DFT results

* tetragonal HfZr$_2$TiO$_8$ [No. 111]: DFT (r2SCAN) cell parameter a 5.070 Å, c-axis lattice parameter 5.062 Å, theoretical density 6.849 g cm⁻³, nearest-neighbor distance averaged over all atoms 1.995 Å, minimum first-shell distance around Zr 2.103 Å, maximum distance from Zr to its first-shell neighbors 2.331 Å
* RhPCl2 [P3m1]: r2SCAN+D3(BJ) cell parameter a 3.456 Å, c-axis lattice parameter 7.615 Å, theoretical density 4.316 g cm⁻³, nearest-neighbor distance averaged over all atoms 2.210 Å, avg. NN distance (Cl) 2.289 Å
* Ga4SiO8 [C2/m], +4.5% biaxial strain in the (001) plane: DFT (r2SCAN) cell parameter a 12.85 Å, cell parameter along the b axis 3.075 Å, c-axis lattice parameter 9.246 Å, theoretical density 5.010 g cm⁻³, nearest-neighbor distance averaged over all atoms 1.837 Å, minimum first-shell distance around Si 1.711 Å
* monoclinic CoIrPt$_4$ [No. 12]: DFT (PBEsol) cell parameter a 4.704 Å, cell parameter along the b axis 8.198 Å, c-axis lattice parameter 2.720 Å, theoretical density 20.03 g cm⁻³, nearest-neighbor distance averaged over all atoms 2.687 Å, mean interatomic distance between iridium and its 12 nearest neighbouring atoms 2.717 Å
* tetragonal Sn$_3$Si$_7$ [No. 119], at 1.5 gigapascals: DFT (r2SCAN) cell parameter a 4.034 Å, c-axis lattice parameter 28.96 Å, theoretical density 3.895 g cm⁻³, nearest-neighbor distance averaged over all atoms 2.455 Å, minimum first-shell distance around Sn 2.546 Å, maximum distance from Sn to its first-shell neighbors 2.724 Å
* monoclinic CsHS [No. 11]: DFT (r2SCAN) cell parameter a 4.894 Å, cell parameter along the b axis 5.379 Å, c-axis lattice parameter 7.263 Å, theoretical density 2.951 g cm⁻³, nearest-neighbor distance averaged over all atoms 1.970 Å, β (conventional cell) 102.3 degrees
* tetragonal Pt$_2$CuAl [No. 123]: DFT (r2SCAN) cell parameter a 3.972 Å, c-axis lattice parameter 3.489 Å, theoretical density 14.50 g cm⁻³, nearest-neighbor distance averaged over all atoms 2.643 Å, shortest Pt nearest-neighbor distance 2.643 Å
* tetragonal Ta$_4$AlW$_5$ [No. 123], biaxially strained by +0.5% in the (001) plane: DFT (r2SCAN) cell parameter a 3.294 Å, c-axis lattice parameter 15.32 Å, theoretical density 16.68 g cm⁻³, nearest-neighbor distance averaged over all atoms 2.775 Å, minimum first-shell distance around W 2.692 Å, maximum distance from W to its first-shell neighbors 3.294 Å
* monoclinic Li$_2$AlGaI$_8$ [No. 5], -1.5% uniaxial strain parallel to [001]: DFT (r2SCAN) cell parameter a 9.265 Å, cell parameter along the b axis 11.60 Å, c-axis lattice parameter 9.146 Å, theoretical density 3.802 g cm⁻³, nearest-neighbor distance averaged over all atoms 2.601 Å, minimum first-shell distance around Li 2.784 Å
* orthorhombic LaYO$_3$, at 3 gigapascals: DFT (r2SCAN) cell parameter a 6.059 Å, cell parameter along the b axis 8.448 Å, c-axis lattice parameter 5.851 Å, theoretical density 6.118 g cm⁻³, nearest-neighbor distance averaged over all atoms 2.262 Å, minimum first-shell distance around La 2.353 Å; vs expt.: LaYO3 (Pnma): a = 6.086, b = 8.511, c = 5.89 Å (powder, diffraction, on the paper's own axes)
* triclinic Ag$_2$Al$_2$Se$_2$TeS [No. 1], at 6 gigapascals: DFT (r2SCAN) cell parameter a 5.743 Å, cell parameter along the b axis 6.062 Å, c-axis lattice parameter 6.636 Å, theoretical density 5.377 g cm⁻³, nearest-neighbor distance averaged over all atoms 2.364 Å, minimum first-shell distance around S 2.232 Å
* MgNiO2 [I41/amd], +1% biaxial strain in the (001) plane: hybrid DFT (HSE06) (remark: not the ground state) cell parameter a 4.237 Å, c-axis lattice parameter 8.315 Å, theoretical density 5.118 g cm⁻³, nearest-neighbor distance averaged over all atoms 2.077 Å, minimum first-shell distance around Ni 2.082 Å, maximum distance from Ni to its first-shell neighbors 2.118 Å
* rhombohedral LaFClI [No. 160], biaxially strained by +0.75% in the (0001) plane: HSE06+D3 cell parameter a 4.257 Å, c-axis lattice parameter 21.89 Å, theoretical density 4.643 g cm⁻³, nearest-neighbor distance averaged over all atoms 2.805 Å, minimum first-shell distance around Cl 2.974 Å, maximum distance from Cl to its first-shell neighbors 2.980 Å
* trigonal SrBeAsH [No. 156]: DFT (r2SCAN) cell parameter a 3.999 Å, c-axis lattice parameter 4.721 Å, theoretical density 4.383 g cm⁻³, nearest-neighbor distance averaged over all atoms 1.914 Å, mean interatomic distance between arsenic and its 3 nearest neighbouring atoms 2.358 Å
* MgCoSb [F-43m]: DFT (r2SCAN) cell parameter a 6.002 Å, theoretical density 6.297 g cm⁻³, nearest-neighbor distance averaged over all atoms 2.599 Å, mean interatomic distance between cobalt and its 8 nearest neighbouring atoms 2.599 Å
* trigonal RbCu$_3$O$_2$ [No. 164]: hybrid DFT (HSE06) cell parameter a 5.245 Å, theoretical density 4.024 g cm⁻³, nearest-neighbor distance averaged over all atoms 2.104 Å